First-principles data

InAl2 in P-3m1, #164 by PBE => lowest optical phonon at the zone centre (negative if imaginary) 37.60 cm⁻¹
Co5Cu3 in P-6m2, #187, -2.4% biaxial strain in the (0001) plane by PBE => strain normal to the (0001) plane 1.498 %
orthorhombic Na2CrO4 by PET-OMat-S (machine-learned potential) => volume 14.3 Å³ per atom; vs experiment: volume = 13.84 Å³/atom (diffraction)
VMnFe4 in P6_3mc, #186 by SevenNet-0 (machine-learned potential) => lowest optical phonon at the zone centre (negative if imaginary) 66.73 cm⁻¹
ScCu2InO4 in P2/m, #10, -1% biaxial strain in the (001) plane by revPBE (remark: doubtful) => hole mass (harmonic mean over directions) 4.517 m_e
AlB5N6 in P-6m2 by r²SCAN+D3(BJ) (remark: doubtful: it includes the strain energy of another functional's geometry) => formation energy -0.83 eV per atom
TaNbN2 in Pmm2, #25 by SCAN => computed band gap 0.00 eV
ZrPtSi2 in Pmn2_1, #31, +3% biaxial strain in the (001) plane by SCAN => density of states within about 0.2 eV of the Fermi level 0.279 states/eV per atom
BaCdBiF in P4/nmm, -1% uniaxial strain along [001] by PBE => lattice constant a 4.722 Å, lattice constant c 9.876 Å, density 7.205 g/cm³, mean distance to the nearest neighbour 2.877 Å, shortest distance from Cd to its first shell of neighbours 3.035 Å, longest distance from Cd to its first shell of neighbours 3.339 Å
CsAsO2 in P6_3/mmc, #194 by PBEsol => formation energy -0.98 eV per atom
TiNbGa2 in Pmmm, #47, -2.25% biaxial strain in the (001) plane, other dimensions held by SevenNet-l3i5 (machine-learned potential) => lowest optical phonon at the zone centre (negative if imaginary) 77.31 cm⁻¹
Sc2GaN3 in P-3m1, #164, -1.2% biaxial strain in the (0001) plane by PBEsol => electron effective mass 0.37 electron masses